Calculated properties

formula & symmetry & system & experiment & method & volume [Å³ per atom] \\
\hline
Ba$_2$SrInO & P4/mmm & - & - & r²SCAN & 31.7 \\
GeS$_2$ & P4$_2$/nmc & - & GeS2 (I-42d): volume 22.88 Å³/atom (diffraction) & HSE06+D3 & 23.0 \\
C$_8$H$_7$NO$_2$ & P2$_1$ & pressurized to 0.5 GPa & C8H7NO2 (P21) at ambient pressure: volume 9.86 Å³/atom (110 K, diffraction) & r²SCAN+D3(BJ) & 8.9 \\
MgTi$_2$B$_6$ & P6/mmm & - & - & LDA & 8.4 \\
Pd$_2$SSe & P-4m2 & - & - & GAM & 21.8 \\
K$_2$GeBr$_4$ & I4/mmm & - & - & r²SCAN & 35.4 \\
PbAs & C2/m & ε_[001] = -1.5%, uniaxial & - & r²SCAN+rVV10 & 29.8 \\
V$_5$S$_4$Se$_6$ & P3m1 & - & - & rev-vdW-DF2 & 18.4 \\